When Sr2TiSnO6 in P4/mmm, tetragonal is calculated with DFT-PBEsol, the atomic volume is 13 Å³/atom.

We ran SevenNet-0 (machine-learned potential) on sodium lanthanum titanate (NaLaTi2O6) in I-42m, tetragonal (-1.5% uniaxial strain along [001]) and found that its atomic volume is 12 Å³/atom.

When PtAsF in P3m1, trigonal (at 2 GPa) is calculated with rev-vdW-DF2, the atomic volume is 16 Å³/atom.

When RbTaO3 (C2/m) is measured, the volume is 16.53 Å³/atom (diffraction). When rubidium tantalate (RbTaO3) in Amm2, orthorhombic is calculated with DFT (LDA), the atomic volume is 13 Å³/atom.

When Y3Si6N11 in P4bm (at 3 GPa) is calculated with DFT-PBE, the atomic volume is 12 Å³/atom.

When Ga3AlAsP2Sb in Aem2, orthorhombic is calculated with PET-OMat-S (machine-learned potential), the atomic volume is 24 Å³/atom.

When B6N5P in R32, rhombohedral is calculated with GFN1-xTB (tight binding), the atomic volume is 10 Å³/atom.

When Ag9InSn2 in P-6m2, hexagonal (-1.2% biaxial strain in the (11-20) plane) is calculated with DFT-PBE, the atomic volume is 20 Å³/atom.